DFT-PBEsol gives SrOF [C2/m] a volume of 15.4 A^3/atom.
rVV10 gives SnCl3Br [Pmn21] (at 4.5 GPa) a volume of 25.5 A^3/atom.
DFT (r2SCAN) predicts that ZnRu3V2 [P4/mmm] has a volume of 13.4 A^3/atom.
PET-OMat-S (machine-learned potential) predicts that ZnSnBi2 [I-42d] (+1.5% uniaxial strain along [001]) has a volume of 36.5 A^3/atom.
r2SCAN+D3(BJ) gives CdHe2TiF6 [Fm-3m] a volume of 13.6 A^3/atom.
CHGNet 0.3.0 (machine-learned potential) predicts that AlAsO4 (aluminum orthoarsenate) [I-4] has a volume of 17.0 A^3/atom. When AlAsO4 (P3121) is measured, the volume is 13.68 Å³/atom (diffraction).
vdW-DF2 gives LiSeS7 [Cm] a volume of 24.3 A^3/atom.
DFT (LDA) predicts that LaNiSiN [P4/nmm] has a volume of 14.6 A^3/atom.
hybrid DFT (HSE06) predicts that Zn3Pb3Se5Te [P3m1] has a volume of 31.4 A^3/atom.
CHGNet 0.3.0 (machine-learned potential) predicts that wakefieldite (yttrium vanadate) has a volume of 13.9 A^3/atom. In the lab, it shows a volume of 13.28 Å³/atom (diffraction).
PET-OMat-S (machine-learned potential) predicts that MgS [F-43m] has a volume of 23.1 A^3/atom. When MgS (Fm-3m) is measured, the volume is 17.61 Å³/atom (diffraction).
r2SCAN+SOC gives CsAuF6 (cesium hexafluoroaurate(V)) [R-3m] (+0.5% equibiaxial strain in (0001)) a volume of 18.7 A^3/atom.
DFT-PBEsol gives scheelite-type calcium molybdenum oxide [I4_1/a] (+0.5% equibiaxial strain in (110)) a volume of 12.8 A^3/atom. As measured, unstrained CaMoO4 (I41/a) has a volume of 12.99 Å³/atom (298 K, diffraction).
hybrid DFT (HSE06) predicts that Sc6AsPS4 [C2/m] has a volume of 18.2 A^3/atom.
optPBE-vdW predicts that AlCuPt [Imm2] has a volume of 14.0 A^3/atom.
optPBE-vdW predicts that VP (vanadium monophosphide) [I4_1md] has a volume of 13.5 A^3/atom. As measured, VP (P63/mmc) has a volume of 13.62 Å³/atom (diffraction).